magnetite (Fe3O4) (Fd-3m) | vdW-DF-cx | V/N: 10.2 Å^3/atom; vs expt.: volume = 10.54 Å³/atom (12 K, diffraction)
CuAu-type NbIr | LAK | V/N: 16.3 Å^3/atom; vs expt.: volume = 15.68 Å³/atom (diffraction)
FeBr2 (P-3m1) | revPBE+D3 (remark: D3 may have made this false; in its own antiferromagnetic order) | net spin moment: 0.00 μB/atom; vs expt.: saturation moment per atom = 1.416 μB (in a saturating field, 4.2 K, magnetization above the metamagnetic transition at 3.15 T)
cubic Mn3Al2Si3O12 (Ia-3d, cubic) | revPBE+D3 (remark: D3 may have made this false) | unit-cell parameter a: 11.631 Å; vs expt.: a = 11.62 Å (spessartine)
MnP-type IrSi (Pnma) | revPBE+D3 | net spin moment: 0.00 μB/atom
orthoferrosilite (FeSiO3) | r2SCANh | Fe spin magnetic moment ms: 3.48 μB
alpha-BeSO4 | r2SCAN | energy required to separate the solid into free neutral atoms: 5.00 eV/atom
orthorhombic ZrGeTe4 (Cmc21, orthorhombic) | r2SCANh | V/N: 31.4 Å^3/atom; vs expt.: volume = 29.04 Å³/atom (150 K, diffraction)
cubic double perovskite Ba2ZnWO6 | LDA | εs: 29.6; vs expt.: static permittivity = 28.1 (ceramic, at 8 GHz, sintered at 1340 C)
α-Mn2SiO4 | PBE0 | Mn spin magnetic moment ms: 4.26 μB; vs expt.: ordered moment = 4.33 μB (tephroite, single crystal, for Mn, 20 K, M2 site, antiferromagnetic component, in applied magnetic field, polarized neutron diffraction)
monoclinic Cu6Sn5 (C2/c, monoclinic) | optB86b-vdW | V/N: 17.9 Å^3/atom; vs expt.: volume = 17.78 Å³/atom (diffraction)
KZn4(BO3)3 (P2/c) | PBE0 | unit-cell parameter a: 6.946 Å | b: 5.003 Å | unit-cell parameter c: 12.704 Å | beta: 93.80 °
rock-salt LaS (Fm-3m, cubic) | HSEsol | G_iso: 43.8 GPa | effective isotropic Young modulus Y: 114 GPa | aggregate Poisson's ratio: 0.298 | elastic constant C11: 225 GPa | elastic constant C12: 27.9 GPa | elastic constant C13: 27.9 GPa
cubic Ru2TiSi (Fm-3m, cubic) | rev-vdW-DF2 | calculated band-gap energy: 0.00 eV; vs expt.: band gap = 0.24 eV (polycrystal)
tetragonal ZnBr2 (I41/acd, tetragonal) | optB86b-vdW | formation energy: -0.87 eV/atom; vs expt.: formation enthalpy = -77 kcal/mol (298 K)
hexagonal Fe2(SeO3)3 (P63/m, hexagonal) | B3LYP | calculated band-gap energy: 3.65 eV
tetragonal YAg2 (I4/mmm, tetragonal) | vdW-DF2 | unit-cell parameter a: 3.878 Å | unit-cell parameter c: 9.443 Å; vs expt.: a = 3.701, c = 9.201 Å (MoSi2 type)
cotunnite-type PbBr2 (Pnma, orthorhombic), using the r2SCAN-rVV10 relaxed structure | evGW0 | calculated band-gap energy: 4.78 eV; vs expt.: optical gap = 3.97 eV (8 K, polarized reflectance)
monoclinic TeCl4 (C2/c, monoclinic) | r2SCAN+D3 | formation energy: -0.79 eV/atom; vs expt.: formation enthalpy = -0.671 eV/atom (298 K)
A15 V3Ir | optB88-vdW | formation energy: -0.51 eV/atom
cubanite (CuFe2S3) (Pnma, orthorhombic) | HSE06+D3 (remark: D3 may have made this false) | calculated smallest direct band-gap energy Eg,dir: 1.98 eV
EuF2 (Fm-3m) | vdW-DF2 (remark: the same as without the splitting, since it is a metal in vdW-DF2) | highest zone-center phonon frequency with LO-TO splitting: 268 1/cm; vs expt.: zone-centre LO phonon = 347 cm⁻¹ (fluorite, 298 K)
chalcopyrite AgInS2 (I-42d) | HSE06+D3 | calculated band-gap energy: 1.56 eV; vs expt.: band gap = 1.9 eV (chalcopyrite)
orthorhombic Rb2CuCl4 (Cmce, orthorhombic) | HSE06 | calculated smallest direct band-gap energy Eg,dir: 3.20 eV